When bulk GaInS3 (P61) is measured, the band gap is 2.73 eV (imaging spectroscopic ellipsometry). HSE06@PBE predicts that the (010) facet of GaInS3 (Cm) (3.8-Å-thick slab) has a computed Eg of 2.22 eV.

DFT (LDA) gives the (010) facet of CuPtSn2 (Pnnm) (3.5-Å-thick slab) a work function Φ of 4.59 eV.

DFT-PBEsol predicts that the (110) facet of B2 ruthenium monoaluminide (Pm-3m) (4.2-Å-thick slab) has a work function Φ of 4.79 eV.

PET-OMat-S (machine-learned potential) gives a neutral B vacancy (site 2 of 3) in MoB2 (P63/mmc) (48-atom cell, B-rich) an energy of formation of 0.38 eV.

PET-OMAD-S (machine-learned potential) predicts that Zr2Ti3Nb (P-6m2) has a formation enthalpy of 0.10 eV atom⁻¹.

DFT-PBE predicts that ScInAlN3 (P3m1) (remark: doubtful) has a directional harmonic mean hole mass ⟨1/mh*⟩⁻¹ of 0.709 mₑ.

PBE+D3(BJ) predicts that Hf2TaS5Se (P3m1) has an electronic DOS in a window of about ±0.4 eV centered on the Fermi energy of 0.246 states/eV per atom.

vdW-DF-C09 gives C3GeSi3Sn (Cm) (remark: doubtful: it includes the strain energy of another functional's geometry) a formation enthalpy of 0.27 eV atom⁻¹.

DFT-PBE predicts that a neutral vacant oxygen site (Va_O) (site 4 of 4) in LaO8Ta2Y (P2) (24-atom simulation cell) has a computed largest energy gap near the Fermi level of 2.346 eV and a computed HOMO-LUMO energy gap ΔEHL of 1.022 eV.

SevenNet-0 (machine-learned potential) gives TiNb2C3 (Immm) a cell volume per atom of 11.0 Å³ per atom.

DFT-PBEsol predicts that a neutral hafnium antisite on the vanadium site (Hf_V) in C15 HfV2 (24-atom supercell, V-rich conditions) has an energy of formation of 0.60 eV.

DFT (LDA) predicts that the (010) facet of baddeleyite (zirconium oxide) (5.2-Å-thick slab) has an average nearest-neighbor distance of 1.967 angstrom, a film thickness t from the outermost nuclear positions of 4.141 angstrom and a closest atom–atom distance of 1.917 angstrom.

r2SCAN+rVV10 predicts that full-Heusler MnNi2Sb has an electronic DOS in a window of about ±0.4 eV centered on the Fermi energy of 0.494 states/eV per atom, an electron spin polarization in an energy window around EF of -14.64 % and a maximum site-projected spin moment of 3.925 μ_B.

revPBE predicts that PbS2Ta (P6_3/mmc) (remark: doubtful) has an electronic DOS in a window of about ±0.4 eV centered on the Fermi energy of 0.307 states/eV per atom.

DFT-PBE gives the (10-10) facet of Al2Cu (P-3m1) (4.9-Å-thick slab) an electronic DOS in a window of about ±0.2 eV centered on the Fermi energy of 0.470 states/eV per atom.

SevenNet-l3i5 (machine-learned potential) predicts that Cd5SSe4 (R3m) has a bulk modulus B of 46 GPa.